First-principles data

Within r2SCAN meta-GGA, YC2 in #205 is found to have a mean atomic volume of 15 A^3/atom. When YC2 (I4/mmm) is measured, the volume is 13.95 Å³/atom (diffraction).